{"compound": "C5H6N2O4", "space_group": "P-1", "method": "HSE06+D3", "longest C–neighbour distance in the first coordination sphere [Å]": 1.312}
{"compound": "CdB2O4", "space_group": "I4/m", "system": "-3.6% uniaxial strain along [001], other dimensions held", "method": "rev-vdW-DF2", "direction-averaged hole mass mh (harmonic mean) [m_0]": 1.573}
{"compound": "Th3P4-type U3Sb4", "system": "+2.4% biaxial strain in the (111) plane, other dimensions held", "method": "DFT-PBEsol", "magnetic moment [Bohr magnetons per atom]": 0.86, "experimental value": "unstrained U3Sb4 (Th3P4 type, I-43d): saturation moment per atom = 0.669 μB"}
{"compound": "CHN5O3", "space_group": "Cc", "system": "-2.4% uniaxial strain along [001]", "method": "DD-r2SCANH", "calculated bandgap energy [eV]": 7.06}
{"compound": "orthorhombic MgYAu2", "space_group": "Amm2", "method": "PET-OMAD-S (machine-learned potential)", "lowest Γ-point phonon frequency excluding acoustic modes (imaginary reported as negative) [cm⁻¹]": 62.07}
{"compound": "orthorhombic AIS (AgInS2)", "space_group": "Pna21", "method": "DFT-PBEsol", "photon energy at which the absorption coefficient reaches 10 μm⁻¹ [eV]": 2.159, "spectral reflectance at 589 nm [%]": 25.45, "optical constant n at 589 nm": 2.960, "imaginary refractive index (589 nm)": 0.448, "optical constant n at 193 nm": 2.082, "imaginary refractive index (193 nm)": 1.751, "experimental value": "AgInS2 (chalcopyrite, I-42d): refractive index = 2.5"}
{"compound": "monoclinic Sn4Ge2S3Te3", "space_group": "P2/m", "system": "at 4.5 GPa", "method": "vdW-DF3-opt2", "calculated bandgap energy [eV]": 0.00}
{"compound": "triclinic SbF4", "space_group": "P1", "method": "PET-MAD-S 1.6+D3(BJ) (machine-learned potential)", "mean atomic volume [A^3/atom]": 14.8, "experimental value": "SbF4 (P21/c): volume = 15.59 Å³/atom (diffraction)"}